At the r2SCAN+rVV10 level, ZrS3 (zirconium trisulfide) (space group P21/m, No. 11) (temperature: 300) shows a maximum over directions of the lattice thermal conductivity (LTC) at 300 K using r²SCAN with a dispersion correction of 23.4 W/m·K, a r2SCAN-BTE orientationally averaged lattice thermal conductivity at 300 K in the isotopically pure limit of 12.57 W/m·K, a proportion of heat-carrying phonon scattering due to four-phonon interactions in an r2SCAN BTE calculation at 300 K of 10 % and a phonon mean-free-path at a normalised accumulated thermal conductivity of 0.5 at 300 K (Peierls–Boltzmann equation, r²SCAN) of 65.1 nm.
According to r²SCAN, Ca2SnGeTe4 (space group Cm, No. 8) has a mass density of 5.06 g/cm³, an E_compound − E_competing phases of 27 meV per atom and a cohesive energy per atom of 3.57 eV atom⁻¹.
At the r²SCAN level, Ba2HgAs2 (space group Pmmn) shows an E_f of -1.1 eV atom⁻¹.
At the r2SCAN+rVV10 level, Rb2PdTe2 (space group Immm, No. 71) shows an E_f of -0.9 eV atom⁻¹.
At the r²SCAN level, NaNbSeS (space group P3m1, No. 156) shows an E_f of -1.3 eV atom⁻¹.
According to r2SCAN+rVV10, from the optical spectrum, BiScSe2 (space group R-3m, No. 166) (wavelength: 633, thickness: 10) has an intraband plasma frequency of 4.09 eV.
According to r2SCAN+rVV10, L10 PtZn (space group P4/mmm) has a solar absorptivity of a planar surface of 34 %.
At the r²SCAN level, Na3BN2 (space group Immm) shows a cell volume per atom of 14 Å³/atom. Experiment gives Na3BN2 (P21/c) a volume of 13.87 Å³/atom (diffraction).
According to r²SCAN, Cr3Si-type Mo3Be has a net spin moment of 0.0 Bohr magnetons per atom.
At the PBEsol level, CaCdPb2 (space group P4/mmm, No. 123) (wavelength: 633, thickness: 10) shows a chroma in the L*a*b* color space of 1, a solar absorptivity of a planar surface of 24 %, a T_vis (daylight, 10 nm thick film) of 26 %, a photon-energy span of the hyperbolic band of 0.00 eV and a reflectance difference between polarizations at 633 nm of 6 points.
According to isotropic Eliashberg theory in PBEsol, SrIn2Ga2 (space group I4/mmm, No. 139) has a superconducting transition temperature from isotropic Eliashberg theory of 0.0 K.
At the r2SCAN+rVV10 level, Sr2P2Se6 (space group P21/c, No. 14) shows a mass density of 4.43 g/cm³, an E_compound − E_competing phases of -154 meV per atom and a cohesive energy per atom of 3.86 eV atom⁻¹.
According to r2SCAN+rVV10, CsKSe3 (space group Cmc21, No. 36) has a net spin moment of 0.0 Bohr magnetons per atom.
According to PBEsol with the coupling to phonons, ThIrSi (space group P63/mmc, No. 194) has a Sommerfeld coefficient of 14.19 mJ/(mol K²).
At the r2SCAN, of the electrons alone, at long wavelengths level, Bi4Te2O9Br2 (space group P4mm) shows a birefringence of 0.261 and a RI of 2.460.
According to r²SCAN, Nb9O21(PO4) (space group C2) has a mass density of 4.48 g/cm³, an E_compound − E_competing phases of -8 meV per atom and a cohesive energy per atom of 6.64 eV atom⁻¹.
At the the Bethe-Salpeter equation (on r2SCAN's bands, from G0W0's gap) level, Cs2H6TeO6Cl2 (space group P21/c, No. 14) shows a calculated optical gap (first bright exciton, based on the G₀W₀ band gap) of 5.82 eV.
According to r2SCAN+rVV10, SrB6O10 (strontium hexaborate) (space group P31, No. 144) has a cell volume per atom of 12 Å³/atom.
At the HSE06 level, CsInTeCl6 (space group F-43m, No. 216) shows a calculated bandgap energy of 3.2 eV.
At the r2SCAN+rVV10 level, RbAu3Se2 (space group P-3m1, No. 164) shows a net spin moment of 0.0 Bohr magnetons per atom.
According to r²SCAN, GaBP2 (space group R3m, No. 160) has a calculated E_P at the smallest direct gap of 0.22 eV.
According to HSE06, Ag2HgI4 (silver tetraiodomercurate(II)) (space group I-42m, No. 121) has a calculated minimum direct band gap of 2.09 eV. Experiment gives Ag2HgI4 (I-4) a band gap of 2.45 eV (nanostructure, diffuse reflectance).
According to LDA, ScCo2Si2 (space group I4/mmm) has a mass density of 5.64 g/cm³ and a density of states at the Fermi level of 0.51 per eV per atom.
According to isotropic Eliashberg theory in PBEsol, CsPtPb (space group P21/m) has a superconducting transition temperature from isotropic Eliashberg theory of 0.4 K.